Crystal & Space group & Case & Method & Remark & Result & experiment \\
\hline
monoclinic HfTiCSi & Pm, #6 & - & r2SCAN & - & lattice constant a 4.830 Å; lattice parameter b 3.243 Å; c-axis length 7.281 Å; ρ_calc 7.846 g/cm³; average nearest-neighbor distance 2.225 Å; β (conventional cell) 98.53 ° & - \\
orthorhombic TiNb2 & Cmcm, #63 & - & r2SCAN+SOC & doubtful: it includes the strain energy of another functional's geometry & formation energy per atom 0.0 eV atom⁻¹ & - \\
CaZnP & C2/m & - & PET-OMat-S (machine-learned potential) & - & atomic volume 22 Å³ per atom & - \\
tetragonal BeHgSiGeAs4 & I-4, #82 & 1 + 1 superlattice & HSE06 & - & calculated VBM–CBM gap 1.1 eV & - \\
rhombohedral niobium disulphide & R-3m, #166 & - & GFN1-xTB (tight binding) & - & D(E) averaged from about 0.4 eV below to about 0.4 eV above EF 0.905 states/eV per atom & - \\
SrPt3C & P4mm & - & revTPSS & - & D(E) averaged from about 0.4 eV below to about 0.4 eV above EF 0.218 states/eV per atom & - \\
CuInSe2 & P-4m2 & - & r2SCAN & - & incompressibility 62 GPa & CuInSe2 (I-42d): bulk modulus 72 GPa (X-ray diffraction in a diamond anvil cell) \\
monoclinic ordered KSn0.5Ge0.5As0.5Sb0.25P0.25 & Cm, #8 & 1 + 1 superlattice & LAK & doubtful: it includes the strain energy of another functional's geometry & formation energy per atom -0.4 eV atom⁻¹ & - \\
orthorhombic tungsten dioxide & Pnma, #62 & - & HSE06 & doubtful & calculated VBM–CBM gap 0.6 eV & - \\
trigonal ordered Ba0.5Ca0.5HgGe & P-3m1, #164 & 1 + 1 superlattice & r2SCAN-L & doubtful: it includes the strain energy of another functional's geometry & formation energy per atom -0.5 eV atom⁻¹ & - \\
chromium sulfide chloride & - & isolated sheet, two layers, turned 180°, Cl over Cl & HISS & - & largest single-site spin moment (m_max) 3.024 Bohr magnetons & - \\
chalcopyrite ZnSiAs2 & I-42d & - & PET-OMAD-S+D3(BJ) (machine-learned potential) & - & formation energy per atom -0.1 eV atom⁻¹ & formation enthalpy -92.9 kJ/mol \\
orthorhombic Nb3V3Ru2 & Amm2, #38 & 1 + 1 superlattice & OFR2 & doubtful: it includes the strain energy of another functional's geometry & formation energy per atom -0.2 eV atom⁻¹ & - \\
tetragonal AuAlZn & P4/mmm, #123 & 2 + 2 superlattice & LDA & - & D(E) averaged from about 0.4 eV below to about 0.4 eV above EF 0.332 states/eV per atom & - \\
tetragonal La2Rh4Si4ON & P4/mmm, #123 & 1 + 1 superlattice & TM & doubtful: it includes the strain energy of another functional's geometry & formation energy per atom -1.4 eV atom⁻¹ & - \\
zircon-type scandium orthophosphate & I41/amd, #141 & - & HSE06 & - & atomic volume 10 Å³ per atom & volume 10.43 Å³/atom (diffraction) \\